Calculated properties

Experimentally, K3CrO8 (I-42m) has a volume of 14.14 Å³/atom (173 K, diffraction). K3CrO8 (I-42m) was studied in GGA-PBE, where its volume equals 15 Å³/atom.
Within r2SCAN meta-GGA, LuOCl (Pmmn) is found to have a volume of 22 Å³/atom.
Within r2SCAN meta-GGA, Sc2CdGa (Fm-3m) is found to have a volume of 20 Å³/atom.
Li₂BC₅ (P2/m, No. 10) was studied in GGA-PBE, where its volume equals 8 Å³/atom.